DFT results

TlNdS2 in R-3m | GW (G0W0 from r²SCAN) (remark: 4f levels left out) | computed least direct gap 3.50 eV | quasiparticle weight at valence top 0.77 | quasiparticle weight at conduction bottom 0.80 | computed band gap with spin-orbit coupling 2.73 eV | computed least direct gap with spin-orbit coupling 3.48 eV
triclinic C12H14Cl2N2OSZn in P-1 | HSE06 | computed least direct gap 3.90 eV | computed band gap with spin-orbit coupling 3.86 eV
orthorhombic Ca2Cl6Mn in Pnnm | HSE06 | computed least direct gap 5.92 eV
rutile O2Sn in P4_2/mnm | GW (G0W0 from r²SCAN) | computed least direct gap 3.31 eV | quasiparticle weight at valence top 0.77 | quasiparticle weight at conduction bottom 0.84 | computed band gap with spin-orbit coupling 3.31 eV | computed least direct gap with spin-orbit coupling 3.31 eV; vs experiment: band gap = 3.8 eV (rutile, powder, UV-vis-NIR diffuse reflectance), band gap = 3.6 eV (tetragonal)
monoclinic Ba3Cl2Ge in C2/c | HSE06 | computed least direct gap 0.27 eV | computed band gap with spin-orbit coupling 0.17 eV | computed least direct gap with spin-orbit coupling 0.26 eV
K2YPuS4 in P2/m | HSE06 | computed least direct gap 2.06 eV
monoclinic B4Ba2Se13 in P2_1/c | HSE06 | computed least direct gap 2.25 eV | computed band gap with spin-orbit coupling 2.25 eV
triclinic Cs2Fe(SO4)2·2H2O in P-1 | HSE06 | computed least direct gap 4.36 eV